DFT results

With TPSS, we obtain for In2Al2PSb3 in P-4m2 a calculated band gap of 0.6 eV.
With GGA-PBEsol, we obtain for NiZn2Cu4 in R3m a calculated band gap of 0.0 eV.
Calculations on MoW3SSe7 in Cm with r²SCAN+D3(BJ) yield a calculated band gap of 1.0 eV.
Calculations on Sr2RhFeGe2 in P-4m2 (at the lattice parameters of Sr2RhFeSi2) with GGA-PBEsol yield a calculated band gap of 0.0 eV.
Calculations on CaCu2O3 in Pmmn (under biaxial strain of -0.5% in the (001) plane) with HSE yield a calculated band gap of 0.0 eV.
With HSE, we obtain for SrCaNi2Al6 in Amm2 (at the lattice parameters of SrCaPt2Al6) a calculated band gap of 0.0 eV.
Calculations on CoNi3Ge2Si2 in Pm with DFT-LDA yield a calculated band gap of 0.0 eV.
When unstrained Nb3Si (Pm-3n) is measured, the band gap is 0 eV (a metal, no gap). With r²SCAN, we obtain for A15 Nb3Si in Pm-3n (+1.6% axial strain in the [001] direction) a calculated band gap of 0.0 eV.
With HSE, we obtain for Ba3Pd2P4 in C2/m a calculated band gap of 0.0 eV.
With HSE, we obtain for V2Mn3CoSn2 in R3m (remark: doubtful) a calculated band gap of 0.8 eV.
With HLE17, we obtain for WTiSn2Se8 in C2/m (+1% biaxial strain in the (001) plane) a calculated band gap of 0.0 eV.
With HSE, we obtain for Sb2SeO6 in Ccce a calculated band gap of 2.5 eV.